DFT results

Compound, Space group, Case, Functional, Remark, Result, experiment
WO3, No. 191, -, r2SCAN meta-GGA, -, unit cell dimension a 3.604 Å; lattice parameter c 3.772 Å; ρ 9.074 g cm⁻³; average distance from each atom to its closest neighbor 1.983 Å, "WO3 (P21/c): density = 7.16 g/cm³ (crystalline, approximate)"
TiNb4, I4/m, at 3 GPa, r2SCAN meta-GGA, -, unit cell dimension a 7.298 Å; lattice parameter c 3.281 Å; ρ 7.971 g cm⁻³; average distance from each atom to its closest neighbor 2.793 Å; distance from titanium to the closest atom in its first coordination shell 2.869 Å; longest Ti bond length in the first coordination shell 3.281 Å, -
Ca2N2S, No. 15, -, r2SCAN meta-GGA, -, unit cell dimension a 13.74 Å; b lattice parameter 3.925 Å; lattice parameter c 6.746 Å; ρ 2.663 g cm⁻³; average distance from each atom to its closest neighbor 1.998 Å; conventional-cell β 106.0 °, -
PdAg2Cu3Sn6, P3m1, +2% uniaxial strain along [0001], r2SCAN meta-GGA, -, unit cell dimension a 4.166 Å; lattice parameter c 16.39 Å; ρ 8.255 g cm⁻³; average distance from each atom to its closest neighbor 2.679 Å; distance from palladium to the closest atom in its first coordination shell 2.672 Å; longest Pd bond length in the first coordination shell 2.884 Å, -
ZnPbTe2, No. 166, under 1.5 GPa pressure, r2SCAN meta-GGA, -, unit cell dimension a 4.252 Å; lattice parameter c 21.45 Å; ρ 7.828 g cm⁻³; average distance from each atom to its closest neighbor 2.966 Å; distance from tellurium to the closest atom in its first coordination shell 2.888 Å; longest Te bond length in the first coordination shell 3.201 Å, -
UBi2O6, P-3m1, +1% biaxial strain in the (0001) plane, r2SCAN meta-GGA, -, unit cell dimension a 3.940 Å; lattice parameter c 9.389 Å; ρ 9.893 g cm⁻³; average distance from each atom to its closest neighbor 2.199 Å; distance from uranium to the closest atom in its first coordination shell 1.979 Å; longest U bond length in the first coordination shell 1.979 Å, -
CdMn3Se2Te2, R3m, -, DFT (PBEsol), not the ground state, unit cell dimension a 4.304 Å; lattice parameter c 42.22 Å; ρ 5.078 g cm⁻³; average distance from each atom to its closest neighbor 2.586 Å; distance from selenium to the closest atom in its first coordination shell 2.501 Å; longest Se bond length in the first coordination shell 2.642 Å, -
NiZrAs, No. 63, (001) in-plane biaxial strain of -1.6%, r2SCAN+D3(BJ), -, unit cell dimension a 3.556 Å; b lattice parameter 13.79 Å; lattice parameter c 4.024 Å; ρ 7.566 g cm⁻³; average distance from each atom to its closest neighbor 2.363 Å; distance from arsenic to the closest atom in its first coordination shell 2.204 Å, -
Ca2PdZn2, Immm, -, DFT (PBEsol), -, unit cell dimension a 4.559 Å; b lattice parameter 5.063 Å; lattice parameter c 9.214 Å; ρ 4.955 g cm⁻³; average distance from each atom to its closest neighbor 2.763 Å, -
WTiO5, No. 38, (010) in-plane biaxial strain of -2%, r2SCAN meta-GGA, -, unit cell dimension a 3.687 Å; b lattice parameter 3.844 Å; lattice parameter c 12.47 Å; ρ 5.859 g cm⁻³; average distance from each atom to its closest neighbor 1.868 Å; distance from titanium to the closest atom in its first coordination shell 1.846 Å, -
Al3Ga3ScN7, No. 8, -, r2SCAN meta-GGA, -, unit cell dimension a 10.55 Å; b lattice parameter 3.177 Å; lattice parameter c 9.556 Å; ρ 4.512 g cm⁻³; average distance from each atom to its closest neighbor 1.916 Å; conventional-cell β 95.47 °, -
In4GaSb5, R-3m, -, r2SCAN meta-GGA, -, unit cell dimension a 4.261 Å; lattice parameter c 52.09 Å; ρ 6.921 g cm⁻³; average distance from each atom to its closest neighbor 2.987 Å; distance from antimony to the closest atom in its first coordination shell 2.896 Å; longest Sb bond length in the first coordination shell 3.068 Å, -
C6H8N2O2, No. 14, under 4 GPa pressure, r2SCAN+D3(BJ), -, unit cell dimension a 3.606 Å; b lattice parameter 8.591 Å; lattice parameter c 8.493 Å; ρ 1.793 g cm⁻³; average distance from each atom to its closest neighbor 1.159 Å; distance from nitrogen to the closest atom in its first coordination shell 1.285 Å, "C6H8N2O2 (P21/c): a = 3.997, b = 8.918, c = 8.925 Å (single crystal, 173 K, single-crystal X-ray diffraction, on the paper's own axes)"
ReMoSe4, -, "free-standing 2D crystal, uniaxial ε = -0.5% along the shortest lattice translation", r2SCAN meta-GGA, -, unit cell dimension a 3.245 Å; b lattice parameter 5.803 Å; average distance from each atom to its closest neighbor 2.511 Å; vertical height h between the lowest and highest atoms 3.519 Å; distance from selenium to the closest atom in its first coordination shell 2.492 Å; longest Se bond length in the first coordination shell 2.600 Å, -
Al2FeV3C2, No. 156, (0001) in-plane biaxial strain of +2%, r2SCAN meta-GGA, -, unit cell dimension a 2.948 Å; lattice parameter c 12.63 Å; ρ 5.006 g cm⁻³; average distance from each atom to its closest neighbor 2.173 Å; distance from carbon to the closest atom in its first coordination shell 1.989 Å; longest C bond length in the first coordination shell 2.027 Å, -
Cu2Rh7Sr3, No. 166, under 10 GPa pressure, r2SCAN meta-GGA, -, unit cell dimension a 5.258 Å; lattice parameter c 24.98 Å; ρ 9.248 g cm⁻³; average distance from each atom to its closest neighbor 2.653 Å; distance from rhodium to the closest atom in its first coordination shell 2.511 Å; longest Rh bond length in the first coordination shell 2.649 Å, -
Ti6O, No. 163, (0001) in-plane biaxial strain of +2%, r2SCAN meta-GGA, -, unit cell dimension a 5.212 Å; lattice parameter c 9.357 Å; ρ 4.575 g cm⁻³; average distance from each atom to its closest neighbor 2.103 Å; distance from oxygen to the closest atom in its first coordination shell 2.103 Å; longest O bond length in the first coordination shell 2.103 Å, "unstrained Ti6O (P-31c): a = 5.14, c = 9.48 Å (diffraction)"
Fe2TiSr3O9, No. 123, -, r2SCAN meta-GGA, -, unit cell dimension a 3.865 Å; lattice parameter c 11.58 Å; ρ 5.436 g cm⁻³; average distance from each atom to its closest neighbor 2.081 Å; distance from titanium to the closest atom in its first coordination shell 1.933 Å; longest Ti bond length in the first coordination shell 1.967 Å, -
Hf2Sc3N4, No. 166, -1% uniaxial deformation along [0001], r2SCAN meta-GGA, -, unit cell dimension a 3.203 Å; lattice parameter c 38.98 Å; ρ 7.881 g cm⁻³; average distance from each atom to its closest neighbor 2.238 Å; distance from scandium to the closest atom in its first coordination shell 2.221 Å; longest Sc bond length in the first coordination shell 2.258 Å, -
WV2O8, No. 1, "Cm site ordering, fraction of unlike pairs = 20%", r2SCAN meta-GGA, -, unit cell dimension a 3.686 Å; b lattice parameter 4.039 Å; lattice parameter c 9.708 Å; ρ 4.841 g cm⁻³; average distance from each atom to its closest neighbor 1.739 Å, -
Cd6ZnS2Se5, R3m, -1.2% biaxial strain in the (0001) plane, r2SCAN meta-GGA, -, unit cell dimension a 4.184 Å; lattice parameter c 73.75 Å; ρ 5.341 g cm⁻³; average distance from each atom to its closest neighbor 2.556 Å; distance from selenium to the closest atom in its first coordination shell 2.444 Å; longest Se bond length in the first coordination shell 2.650 Å, -
Al3In2N3P2, No. 160, -3% uniaxial deformation along [0001], r2SCAN meta-GGA, -, unit cell dimension a 3.546 Å; lattice parameter c 43.38 Å; ρ 4.371 g cm⁻³; average distance from each atom to its closest neighbor 2.049 Å; distance from nitrogen to the closest atom in its first coordination shell 1.860 Å; longest N bond length in the first coordination shell 2.164 Å, -
C10H8Br2F2N2Pd, No. 2, under 0.5 GPa pressure, rVV10, -, unit cell dimension a 4.454 Å; b lattice parameter 7.633 Å; lattice parameter c 9.016 Å; ρ 2.647 g cm⁻³; average distance from each atom to its closest neighbor 1.309 Å; distance from fluorine to the closest atom in its first coordination shell 2.003 Å, -
MoAs2, No. 36, (001) in-plane biaxial strain of +2%, r2SCAN meta-GGA, -, unit cell dimension a 3.342 Å; b lattice parameter 12.00 Å; lattice parameter c 5.248 Å; ρ 7.756 g cm⁻³; average distance from each atom to its closest neighbor 2.477 Å; distance from arsenic to the closest atom in its first coordination shell 2.413 Å, -